Computed values

| formula | symmetry | system | method | remark | result | experiment |
|---|---|---|---|---|---|---|
| CsGeI<sub>2</sub>Br | P4/mmm | - | HSE06@PBE | - | calculated direct band gap 1.051 eV | - |
| AuCuSn2 | P-3m1 | - | PBEsol | - | density of electronic states g(E) within roughly 0.2 eV on either side of the Fermi level 0.341 states/eV per atom; average Fermi velocity 10.99 10⁵ m/s | - |
| zinc silicon nitride | R3m | - | revPBE | - | directionally averaged hole effective mass (harmonic mean) 0.485 m0 | - |
| Heusler LuCu<sub>2</sub>In | Fm-3m | at 10 GPa | PBE | - | lattice parameter a 6.378 Å; mass density 10.67 g/cm3; mean nearest-neighbor separation 2.762 Å; shortest bond length from In to its first coordination sphere 2.762 Å; maximum first-shell bond length around indium 2.762 Å; change in cell volume -8.611 % | LuCu2In (Fm-3m) at ambient pressure: a = 6.509 Å (diffraction) |
| LiMnS<sub>2</sub> | R-3m | -2.25% biaxial strain in the (10-10) plane, other dimensions held | PBE | not the ground state | density of electronic states g(E) within roughly 0.2 eV on either side of the Fermi level 0.502 states/eV per atom; average Fermi velocity 3.300 10⁵ m/s; spin polarization ratio near the Fermi energy 61.21 %; maximum site-projected spin moment 3.587 μ_B; strain energy per atom 7.878 meV/atom; average in-plane stress (tensile positive) -3.085 GPa | - |
| SnMo<sub>3</sub>Se<sub>2</sub>Te<sub>6</sub> | Imm2 | - | rVV10 | - | E<sub>form</sub> -0.2 eV atom⁻¹ | - |
| cubic Rb<sub>2</sub>KScF<sub>6</sub> | - | - | r2SCAN | - | average volume per atom 18 Å^3/atom | volume 18.34 Å³/atom (300 K, diffraction) |
| Si<sub>3</sub>Fe | Fm-3m | - | AM05 | - | average volume per atom 12 Å^3/atom | - |
| Cu2MnSnTe4 | I-42m | at 4 GPa | MACE-MPA-0 (machine-learned potential) | - | average volume per atom 28 Å^3/atom | - |
| rutile MoO2 | P42/mnm | at 5 GPa, started as Pnnm | PET-OMat-S (machine-learned potential) | - | enthalpy difference with respect to the rutile structure 0.000 meV/atom | - |
| wilkmanite (trinickel tetraselenide) | C2/m | +3% biaxial strain in the (010) plane | PBE | - | density of electronic states g(E) within roughly 0.2 eV on either side of the Fermi level 0.632 states/eV per atom; strain energy per atom 11.00 meV/atom; average in-plane stress (tensile positive) 3.340 GPa | - |
| rock-salt PbSe | Fm-3m | - | GFN1-xTB (tight binding) | - | longitudinal sound speed in the polycrystalline material 4.209 km/s; v<sub>t</sub> (polycrystal) 2.311 km/s; Debye temperature (elastic) 259.0 K | longitudinal speed of sound 3200 m/s (300 K, ultrasonic pulse-echo), transverse speed of sound 1760 m/s (NaCl type), Debye temperature 141 K (rock-salt) |
| Na<sub>4</sub>CTe<sub>6</sub>O | P-62m | - | PBE+D3 | - | calculated electronic band gap 0.0 eV | - |
| HfCoNiSi<sub>2</sub> | I-4m2 | +2.4% biaxial strain in the (001) plane, other dimensions held | PBEsol | - | mean nearest-neighbor separation 2.396 Å; shortest bond length from Co to its first coordination sphere 2.267 Å; maximum first-shell bond length around cobalt 2.267 Å | - |
| Li<sub>2</sub>MgSb | P4/mmm | on the lattice of Li2MgBi | PBE | without LO-TO splitting | highest Γ-point phonon frequency 308 1/cm | - |
| TiTaGe<sub>2</sub> | R-3m | - | MACE-MPA-0 (machine-learned potential) | - | average volume per atom 17 Å^3/atom | - |
| alpha-elemental gallium | - | - | LDA | without LO-TO splitting | highest Γ-point phonon frequency 244 1/cm | highest zone-centre phonon 246 cm⁻¹ (Raman scattering) |
| strontium aluminum tantalate | P4/mmm | - | SevenNet-l3i5 (machine-learned potential) | - | average volume per atom 12 Å^3/atom | - |
| γ′-Ni<sub>3</sub>Ga | - | - | LDA | - | net spin moment 0.2 μB/atom | Ni3Ga (Pm-3m): saturation moment per atom 0.122 μB (doped with 1 at.% Fe; printed per Fe atom, magnetization) |
| TaSb<sub>2</sub>VO<sub>10</sub> | Amm2 | +2.25% biaxial strain in the (010) plane | PET-MAD-S 1.6 (machine-learned potential) | - | average volume per atom 16 Å^3/atom | - |
| Th<sub>3</sub>Ge<sub>2</sub> | P4/mbm | -2.25% biaxial strain in the (001) plane | PBEsol | - | average volume per atom 25 Å^3/atom | unstrained Th3Ge2 (P4/mbm): volume 26.51 Å³/atom (diffraction) |
| HgZnSeTe | P3m1 | - | PBE | - | average volume per atom 30 Å^3/atom | - |
| CoPtNi6Si8 | Pm | - | PBEsol | - | shortest bond length from Pt to its first coordination sphere 2.363 Å; maximum first-shell bond length around platinum 2.779 Å | - |
| GeWO<sub>5</sub> | Pmma | +1.5% uniaxial strain along [100] | LDA | doubtful | density of electronic states g(E) within roughly 0.4 eV on either side of the Fermi level 0.171 states/eV per atom | - |